[DFT-r2SCAN] (100)-oriented CHf2NZr2 surface (Cmmm, #65), 11.3 Å film: density of states within about 0.2 eV of the Fermi level = 0.650 states/eV per atom
[DFT-PBEsol] Al6As5Sb (C222, #21), neutral antisite As on the Al sublattice (AsAl) (next to 3 As and 1 Sb), 24-atom cell: calculated gap between filled and empty levels = 0.000 eV
[MACE-MPA-0 (machine-learned potential)] Rh2Ta (Cmcm, #63): volume = 15.3 Å³ per atom
[SevenNet-l3i5+D3(BJ) (machine-learned potential)] HfO8Sn3 (Cm, #8), neutral vacancy on the O sublattice (VO) (site 8 of 8), 36-atom cell, from the pure elements: formation energy = 4.83 eV
[SOGGA] (10-10)-oriented NiO3Sr surface (P63mc, #186), 4.6 Å film (remark: doubtful: it includes the strain energy of another functional's geometry): surface energy = 0.68 J/m²
[PET-OMat-S (machine-learned potential)] ordered Hf1.5Zr0.5Co (Pmc21, #26): shear modulus (Hill average) = 43.29 GPa, Young's modulus (Hill average) = 116.7 GPa, Poisson's ratio (Hill average) = 0.347, longitudinal speed of sound in a polycrystal = 4.057 km/s, transverse speed of sound in a polycrystal = 1.962 km/s, elastic Debye temperature = 249.0 K
[DFT-r2SCAN] ordered In0.5Al0.5P0.5Sb0.5 (P3m1, #156), neutral Al self-interstitial (Al_i), 36-atom cell: density of states within about 0.4 eV of the Fermi level = 0.208 states/eV per atom
[DFT-r2SCAN] Ag3PS4 (Pmn21, #31): lattice constant a = 7.635 Å, lattice constant b = 6.910 Å, lattice constant c = 6.510 Å; vs measured: a = 7.647, b = 6.858, c = 6.506 Å (diffraction, on the paper's own axes)
[DFT-PBEsol] PtPd2Ge4 (R-3m), (11-20) surface, 5.9 Å film: surface energy = 1.06 J/m²
[DFT-HSE06] (11-20)-oriented CsTeTl surface (P3m1, #156), 9.9 Å film: mean distance to the nearest neighbour = 3.314 Å, distance between the film's outermost nuclei = 8.006 Å, shortest distance between two atoms = 3.043 Å
[DFT-PBEsol] Mg4In3Ga (P4/mmm), (110) surface, 4.5 Å film: surface energy = 0.70 J/m²
[SevenNet-l3i5 (machine-learned potential)] F5Rb2Ti (P4/mmm, #123), Br substitutional on F (BrF) (2-fold site), 1 in 20: substitution energy = 2.88 eV
[HISS] Mg5Rh6Sn (Cmmm), (010) surface, 6.6 Å film: work function = 4.31 eV
[PET-OMat-S (machine-learned potential)] HfSc5Ru8In2 (P2/m): volume = 16.7 Å³ per atom
[PET-OMAD-S (machine-learned potential)] ordered Zr2Se0.75S0.25 (Imm2, #44): shear modulus (Hill average) = 49.84 GPa, Young's modulus (Hill average) = 129.2 GPa, highest zone-centre vibration of the computed cell = 284.9 cm⁻¹, energy of mixing from Zr2S and Zr2Se in the P63/mmc structure = 6.741 meV/atom, Poisson's ratio (Hill average) = 0.296, longitudinal speed of sound in a polycrystal = 5.082 km/s
[N12] Sc3Zn4Al2 (C2/m): density of states within about 0.2 eV of the Fermi level = 0.713 states/eV per atom
[r2SCAN-L] hcp Y (P63/mmc): density of states within about 0.4 eV of the Fermi level = 1.656 states/eV per atom
[MS0] BeTe2Zn (Pmn21, #31), Se substitutional on Te (SeTe) (next to 1 Be and 3 Zn), 1 in 16: calculated widest gap near the Fermi level = 2.301 eV, calculated gap between filled and empty levels = 2.301 eV
[DFT-r2SCAN] IrScTi, (001) surface slab, about 8 Å thick (on the ordered crystal's own axes), with Zr for the outermost Sc: work function = 3.38 eV
[DFT-r2SCAN] CGe4Si (I-4m2, #119): lattice constant a = 3.715 Å, lattice constant c = 15.97 Å
[DFT-r2SCAN] Mg4MnNi7 (P2/m, #10), far pair: shortest distance between the two Mn atoms = 4.793 Å
[DFT (LDA)] N4TaZr4 (I4/m, #87): density of states within about 0.4 eV of the Fermi level = 0.337 states/eV per atom
[DFT-HSE06] CaNa2O7P2 (P-1, #2): lattice constant a = 5.417 Å, lattice constant b = 7.160 Å, lattice constant c = 8.894 Å
[r2SCAN+SOC] LaCuNiGe2 (Cmme), Al substituting for Ge (5-fold site), 1 in 12 (remark: doubtful: it includes the strain energy of another functional's geometry): substitution energy = 0.72 eV